Crystal  Symmetry  Case  Functional  Remark  EA [eV]  observed
SiSn  P63mc  (11-20) surface, 6.3 Å film, hydrogen-capped  DFT-PBEsol  -  3.10  -
titanium iridium bromide TiIrBr₆  C2, no. 5  two-dimensional crystal, 1 layer  PBE+D3(BJ)  -  4.71  -
GaAl2As3  Imm2  (010) surface, 18.3 Å film  DFT (LDA)  -  4.41  -
alpha-cristobalite SiO2  P41212  (001) surface, 7.0 Å film  HSE06@PBE  -  3.98  SiO2 (amorphous): electron affinity = 0.9 eV (298 K)
BaAsBr  Cc, no. 9  (0 1 0) surface plane, 9.8 Å film  DFT-HSE06  doubtful: the cells may differ in a second way, such as a distortion that only some of them made, so their differences needn't come from the stated change  2.96  -
BiSbSeTe₂  -  two-dimensional crystal  HSE06@PBE  -  4.29  -
aluminum nitride AlN  F-43m, no. 216  (1 1 0) surface plane, 14.0 Å film  PBE0@PBE  -  2.33  AlN (P63mc): electron affinity = 1.9 eV
monoclinic GaAlO3  C2/m  (001) surface, 11.0 Å film  HSE06@PBE  -  4.70  -
SnGeSb4Te4Se4  -  sheet  DFT-HSE06  -  4.57  -
Al₄PAsSb₂  Cm, no. 8  (0 1 0) surface plane, 10.4 Å film  MS2  -  4.43  -
InGaO₃ II  -  (10-10) surface plane, 11.5 Å film  PBE+D3(BJ)  -  4.82  -
lutetium fluoride LuF₃  P-3m1, no. 164  (11-20) surface plane, 7.7 Å film  HSE06@PBE  -  1.59  -
rock-salt ScN  -  (0 0 1) surface plane, 8.9 Å film  PW91  -  3.49  -
rock-salt SnSe  -  (0 0 1) surface plane, 12.1 Å film  DFT-PBE  -  3.64  SnSe (orthorhombic (GeS-type, Pnma)): electron affinity = 4.03 eV ((100) face, photoemission plus optical absorption)
indium gallium aluminum phosphide InGa₂AlP₄  Cm, no. 8  (0 1 0) surface plane, 9.8 Å film  DFT-PBEsol  -  3.94  -
Al₂NP  P3m1, no. 156  (11-20) surface plane, 7.0 Å film  PBE+D3(BJ)  -  3.79  -
α-SnO  P4/nmm  sheet, 4 layers  DFT (LDA)  -  4.18  SnO (P4/nmm): electron affinity = 3.8 eV (printed film about 4 nm thick, UPS)
2H-WSSe  P63mc  sheet, 1 layer  HSE06@PBE  doubtful  2.90  -
MoTeSe  C2/m  sheet, 2 layers  r2SCAN+D3(BJ)  -  3.88  -
Si₂GeSn  R3m, no. 160  (11-20) surface plane, 6.2 Å film, hydrogen-capped  DFT-PBE  -  3.26  -
HfZrSe₂S₂  -  two-dimensional crystal  optB88-vdW  -  5.49  -
Bi₂Sb₂Se₃Te₃  Cm, no. 8  two-dimensional crystal, 2 layers  PBE+D3  doubtful  4.90  -
In₃Al₂P₄Sb  Cm, no. 8  (0 1 0) surface plane, 8.2 Å film  DFT-PBEsol  -  4.07  -
In₂PAs  R3m, no. 160  (11-20) surface plane, 6.3 Å film  DFT (LDA)  -  4.69  -